compound	symmetry	measured	method	remark	bulk elastic modulus [GPa]
NbMo3	R-3m	-	MACE-MPA-0 (machine-learned potential)	-	288
In5Al2N7	C2	-	PET-OMat-S (machine-learned potential)	-	137
PtPdSi	F-43m	-	DFT (PBE)	-	184
zinc blende MgSe	F4̄3m	MgSe (Fm-3m): bulk modulus 62.8 GPa (powder, energy-dispersive X-ray diffraction under pressure)	PBE+U	-	45
Al₃P₂As	P3m1	-	DFT-LDA	-	84
InY₂N₃	P3̄m1	-	DFT-LDA	-	185
Rb	Im3̄m	bulk modulus 2.6 GPa (cubic, 298 K)	DFT-LDA	-	3
BiSbSe₃	C2/m	-	PBE+D3(BJ)	-	40
ordered AlP₀.₅As₀.₅	P4̄m2	-	PET-OMAD-S (machine-learned potential)	-	76
VMg₇	I4/mmm	-	PET-OMat-S (machine-learned potential)	doubtful	47
KSbV₂O₈	R3̄	-	PET-OMat-S (machine-learned potential)	-	19
WTa₃C₄	Pm3̄m	-	DFT (PBE)	-	338